First-principles data

## Ta2O5 in Cmmm, -2.4% uniaxial strain along [001]
GW (G0W0@PBE) results
computed smallest direct gap: 4.194 eV
experiment: unstrained Ta2O5 (Amm2): band gap = 4.0 eV (powder, diffuse reflectance)

## rhombohedral InAlO₃ in R3, No. 146, +0.75% biaxial strain in the (0001) plane
HSE06@PBE results
computed smallest direct gap: 4.080 eV

## hexagonal ordered Ge₀.₅Si₀.₅C in P6̄m2, No. 187, at 4 GPa
GLLB-SC results
computed smallest direct gap: 3.054 eV

## hexagonal SnMoS₄ in P6̄m2, No. 187
rVV10 results
remark: doubtful: the gap is so narrow that the bands may be crossed or inverted
computed smallest direct gap: 1.068 eV

## tetragonal ordered K₀.₆Na₀.₄Br in I4/mmm, No. 139
PBE0 results
computed smallest direct gap: 5.878 eV

## w-boron nitride, +3% uniaxial strain along [11-20], other dimensions held
GW (G0W0@PBE) results
computed smallest direct gap: 9.803 eV
experiment: BN (hexagonal (layered), P63/mmc): smallest direct gap = 6.42 eV (film, 300 K, photocurrent excitation spectroscopy)

## K2CdSe2O6 in R-3m
DFT-PBEsol results
computed smallest direct gap: 3.764 eV

## rhombohedral ScSbSe₂Te in R3m, No. 160, +0.75% uniaxial strain along [1-100]
PBE+D3(BJ) results
computed smallest direct gap: 0.625 eV

## rhombohedral ordered LiTa₀.₅Nb₀.₅O₃ in R3̄, No. 148, +1.6% biaxial strain in the (0001) plane, other dimensions held
DFT-PBEsol results
computed smallest direct gap: 2.929 eV

## orthorhombic GeSi₂O₆ in C222, No. 21, at 12 GPa
PBE0@PBE results
computed smallest direct gap: 7.542 eV

## tetragonal lead titanate in P4mm, No. 99, +3% biaxial strain in the (110) plane
GW (G0W0@LDA) results
computed smallest direct gap: 3.855 eV

## orthorhombic CdPbSSe in Pmm2, No. 25
r2SCANh results
computed smallest direct gap: 2.054 eV

## BiInSeTe2, sheet
PBE0@PBE results
computed smallest direct gap: 1.434 eV

## GaAl3O6 in R-3, -3% uniaxial strain along [0001]
PBE0@PBE results
computed smallest direct gap: 7.597 eV
experiment: GaAl3O6 (alloy, R-3c): band gap = 7.88 eV (film, XPS energy-loss onset)

## tetragonal PbGeC₂ in P4̄m2, No. 115
HSE06+D3(BJ) results
computed smallest direct gap: 1.285 eV

## marcasite-type ruthenium diphosphide in Pnnm, No. 58
DFT-PBEsol results
computed smallest direct gap: 0.942 eV

## orthorhombic ordered W₀.₅Mo₀.₅O₃ in Pmm2, No. 25, +1.5% biaxial strain in the (010) plane
DFT-PBE results
computed smallest direct gap: 0.789 eV

## orthorhombic Cd₂ZnTe₃ in Imm2, No. 44, -3% biaxial strain in the (010) plane, other dimensions held
PW91 results
computed smallest direct gap: 0.949 eV

## tin disulfide, 2D form
revPBE+D3(BJ) results
computed smallest direct gap: 1.907 eV

## monoclinic ordered In₀.₂Ga₀.₈P₀.₂As₀.₈ in Cm, No. 8
rSCAN results
computed smallest direct gap: 0.538 eV

## nordenskiöldine (CaB₂SnO₆), at 16 GPa
HSE06@PBE results
computed smallest direct gap: 6.757 eV

## tetragonal HfSnO₄ in I4₁/a, No. 88
HSE06@PBE results
computed smallest direct gap: 4.839 eV

## MoSeTe, 2D form, +4.8% biaxial strain in its plane
DFT (r2SCAN) results
computed smallest direct gap: 0.964 eV

## NaLuTi2O6 in Amm2, at 2.5 GPa
DFT-PBE results
computed smallest direct gap: 2.915 eV